First-principles data

According to HISS, the Rh-Sn compound RhSn2 (I4/mcm) (+1% biaxial strain parallel to (001)) has a volume of 19.4 Å³/atom. Experiment gives unstrained RhSn2 (I4/mcm) a volume of 19.37 Å³/atom (diffraction).
According to GGA-PBEsol, NiP2 (Pnnm) has a volume of 13.4 Å³/atom. In experiments on NiP2 (C2/c), the volume is 14.59 Å³/atom (diffraction).
According to SevenNet-0 (machine-learned potential), TiV2Sb (P42/mmc) has a volume of 15.6 Å³/atom.
At the GGA-PBEsol level, HfTi2C3 (hafnium titanium carbide) (P-3m1) (external pressure of 10 GPa) shows a volume of 12.2 Å³/atom.
According to r²SCAN, LuKO2 (R-3m) has a volume of 17.8 Å³/atom.
At the GGA-PBEsol level, the Ti-Ag-Zn-In compound TiAgZnIn (P4mm) shows a volume of 16.9 Å³/atom.
At the PET-OMAD-S (machine-learned potential) level, AlZrTa (Cmme) shows a volume of 18.6 Å³/atom.
According to GGA-PBEsol, the Cu-Ag compound Cu8Ag (I4/mmm) has a volume of 11.9 Å³/atom.
At the GGA-PBEsol level, the La-Pt-Ag-Zn compound La2PtAgZn4 (Amm2) shows a volume of 19.5 Å³/atom.
According to r²SCAN, Al2ZnGeO6 (R3) has a volume of 9.1 Å³/atom.
At the BLYP level, the La-Ni-Cu compound LaNiCu2 (R3m) shows a volume of 19.4 Å³/atom.
At the GGA-PBEsol level, Hf2ZrTaN4 (hafnium zirconium tantalum nitride) (Pmm2) shows a volume of 11.2 Å³/atom.
At the GFN1-xTB (tight binding) level, Al3BP4 (R3m) shows a volume of 19.2 Å³/atom.
According to GGA-PBEsol, Al8P3As4Sb (Pm) has a volume of 22.6 Å³/atom.
According to vdW-DF, BaSr3Mg2Sb2As2 (Cm) has a volume of 34.4 Å³/atom.
At the r²SCAN level, V2MoN3 (vanadium molybdenum nitride) (R32) shows a volume of 9.0 Å³/atom.
According to vdW-DF, indium sesquitelluride (P21/m) has a volume of 39.5 Å³/atom. Experiment gives In2Te3 (F-43m) a volume of 35.18 Å³/atom (diffraction).
According to LDA, SrCa2SnO (P4/mmm) has a volume of 22.5 Å³/atom.
At the PET-OMat-S (machine-learned potential) level, Ag2Ga2GeO6 (C2/m) (external pressure of 9 GPa) shows a volume of 12.1 Å³/atom.
At the GGA-PBEsol level, LiInSSe (I212121) shows a volume of 24.0 Å³/atom.
According to HSE06, Ga4AlPN3Sb (Cm) has a volume of 15.4 Å³/atom.
At the PET-OMat-S (machine-learned potential) level, the Hf-Zr-Rh compound HfZrRh6 (P4/mmm) shows a volume of 15.3 Å³/atom.
At the GGA-PBEsol level, Ba4SeTe3 (Pmmm) (external pressure of 6 GPa) shows a volume of 35.2 Å³/atom.
At the r²SCAN level, BaSrSnGe (barium strontium tin germanide) (Amm2) shows a volume of 34.3 Å³/atom.
At the TM level, OsAl2 (I4/mmm) shows a volume of 13.7 Å³/atom.
At the HSE06 level, Au4GeBi2S (I4/mmm) shows a volume of 21.5 Å³/atom.
According to PET-OMat-S+D3(BJ) (machine-learned potential), ScCu2GaO4 (scandium copper gallium oxide) (P-3m1) (external pressure of 4 GPa) has a volume of 11.6 Å³/atom.
At the TM level, CsIrSe2 (cesium iridium selenide) (R3m) shows a volume of 25.1 Å³/atom.
According to r²SCAN, WC2 (tungsten carbide) (R-3m) has a volume of 9.2 Å³/atom.
At the GGA-PBEsol level, EuMnSbF (Pmmn) (at 4.5 GPa) shows a volume of 18.2 Å³/atom. As measured, EuMnSbF (P4/nmm) at ambient pressure has a volume of 21.93 Å³/atom (293 K, diffraction).
At the LDA level, Ba3BeN2O (P4/mmm) shows a volume of 19.7 Å³/atom.
According to SCAN+rVV10, BaSrMg4Au2Ag2 (Amm2) has a volume of 24.2 Å³/atom.